Compound  Symmetry  System  Functional  Remark  Result  measured
Ba-Tl compound BaTl3  Cmcm, No. 63  -  DFT (r2SCAN)  -  mean atomic volume 33 A^3/atom  -
HfPdAu2  I4/mmm  -  DFT (r2SCAN)  -  formation energy from the elements -0.6 eV atom⁻¹  -
cesium beryllium arsenide CsBeAs  P6_3/mmc, No. 194  -  hybrid DFT (HSE06)  -  computed bandgap energy 1.0 eV  -
sodium magnesium fluoride NaMgF3  P4/mbm, No. 127  -  r2SCAN, of the electrons alone, at long wavelengths  -  refr. index 1.376; refractive index anisotropy (Δn) 0.000  NaMgF3 (neighborite, Pnma): refractive index = 1.364 (at 589 nm, mean index), size of the birefringence = 0.003 (at 589 nm)
aluminum selenide AlSe  P6_3/mmc, No. 194  -  a calculation of effective masses (r2SCAN on HSE06's structure, without spin-orbit coupling)  -  hole effective mass in the lightest direction 0.44 m₀; hole effective mass in the heaviest direction 3.93 m₀; vertical energy spacing from the valence band edge to the next band below 0.48 eV; minimum CB to CB+1 separation ΔE_min around the CBM 0.03 eV; closest approach in energy of the top valence band to the next lower band around the VBM 0.23 eV  -
GeN2H4  P2_1, No. 4  -  hybrid DFT (HSE06)  -  computed direct gap E_g^dir 3.95 eV  -
ZrCs2SeCl4  P4/mmm, No. 123  -  r2SCAN, of the electrons alone, at long wavelengths  -  refr. index 1.830; refractive index anisotropy (Δn) 0.524  -
SiAsH  P2_1/m, No. 11  -  HSE06+D3  -  computed direct gap E_g^dir 1.72 eV; volumetric mass density 3.27 g/cm3; formation energy with respect to competing phases 96 meV per atom  -
rubidium thallium fluoride Rb3TlF6  R-3, No. 148  -  DFT (r2SCAN)  -  high-frequency dielectric constant 2.11; frequency of the lowest Γ-point optical mode 52 cm⁻¹; max. Gamma-point phonon frequency (incl. LO/TO splitting) 454 cm⁻¹  -
lithium copper sulfide LiCu3S8  P-4, No. 81  -  DFT (r2SCAN)  -  net magnetization 0.0 μB/atom  -
SnY2LaPo2  P-3m1, No. 164  -  r2SCAN+rVV10  -  formation energy from the elements -1.2 eV atom⁻¹  -
YCo2Si2  I4/mmm  -  DFT (r2SCAN)  -  electrical resistivity due to phonon scattering at 300 K in the direction of highest conductivity, calculated with r²SCAN 7.89 micro-ohm cm; resistivity anisotropy ρ_max/ρ_min (r2SCAN) 2.08; r2SCAN electron-phonon resistivity at 77 K in the Ziman approximation 1.20 micro-ohm cm; r2SCAN relative temperature coefficient of the electron-phonon resistivity, d(ln ρ)/dT, at 300 K 0.40 % per K; electron mean free time in the Drude model at 300 K 24.1 fs; unscreened plasma frequency ω_p from the r²SCAN functional 4.10 eV  -
ThRu2Si2  I4/mmm  -  DFT (PBEsol)  -  mean atomic volume 17 A^3/atom  -
LiCoS2  P-3m1  -  DFT (r2SCAN)  -  net magnetization 0.0 μB/atom  -
WLiK2Sb3O12  P312, No. 149  temperature: 300  Boltzmann equation in r2SCAN  -  Tr(κ_L)/3 at 300 K from DFT (r2SCAN) and the Boltzmann transport equation 2.55 W m⁻¹ K⁻¹  -
silver bismuth sulfide AgBiS2  Fd-3m, No. 227  -  an optimally tuned hybrid (PBE-based, with a spin-orbit correction)  -  computed optimally tuned hybrid-functional separation between the lowest direct gap and the fundamental gap 0.65 eV  -
K2PdCl4  P4/mmm  -  DFT (r2SCAN)  -  mean atomic volume 29 A^3/atom  volume = 28.77 Å³/atom (diffraction)
ordered BaHg0.5Cd0.5Te2  P2_1/m, No. 11  temperature: 300, bands: hse06, carriers: electrons, doping: 19  strained cells' levels (r2SCAN, without spin-orbit coupling)  -  electron deformation potential 2.9 eV  -
Na6C2N4ClF  P-3m1, No. 164  -  hybrid DFT (HSE06)  without LO-TO splitting  ω_max(Γ) 2073 cm⁻¹  -
Hf2Al3  Fdd2  -  DFT (r2SCAN)  -  electrical resistivity due to phonon scattering at 300 K in the direction of highest conductivity, calculated with r²SCAN 22.56 micro-ohm cm  -
Mg-Zr-Ir compound MgZrIr2  Fm-3m, No. 225  -  DFT (r2SCAN)  -  net magnetization 0.0 μB/atom  -
Fe-Cu-Be compound FeCu2Be3  P4/mmm, No. 123  -  DFT (r2SCAN)  -  formation energy from the elements -0.1 eV atom⁻¹  -
Li3AlW2O9  P3c1  -  r2SCAN, of the electrons alone, at long wavelengths  -  refr. index 2.179; refractive index anisotropy (Δn) 0.007  -
Rb3NbO4  Pmn21  -  DFT (r2SCAN)  -  volumetric mass density 3.52 g/cm3; formation energy with respect to competing phases 19 meV per atom; cohesive energy 4.85 eV atom⁻¹  -
Lu2O2Se  P-3m1, No. 164  -  DFT (r2SCAN)  -  average electron effective mass 0.44 m₀  -
La3YO4F4  P-43m  -  DFT (r2SCAN)  -  volumetric mass density 5.92 g/cm3; formation energy with respect to competing phases 70 meV per atom; cohesive energy 6.67 eV atom⁻¹  -
ErSc3O6  Pcca  -  DFT (PBEsol)  -  low-frequency dielectric constant 16  -
lutetium protactinium oxide LuPaO4  R-3m, No. 166  -  DFT (r2SCAN)  -  net magnetization 0.0 μB/atom  -
Ba5Sb2Te5F6  P4mm  -  rev-vdW-DF2  -  computed bandgap energy 0.2 eV  -
barium indium lead hydride BaInPbH  P3m1, No. 156  -  hybrid DFT (HSE06)  -  computed bandgap energy 0.2 eV  -
cesium indium bromide CsInBr3  P2_1/c, No. 14  -  r2SCAN+rVV10  -  mean atomic volume 37 A^3/atom  -
ClOF3  P-1  -  the Bethe-Salpeter equation for an X-ray absorption spectrum (on r2SCAN's bands)  -  σ_abs at the first O K-edge XAS peak (BSE) 2.637 Mb  -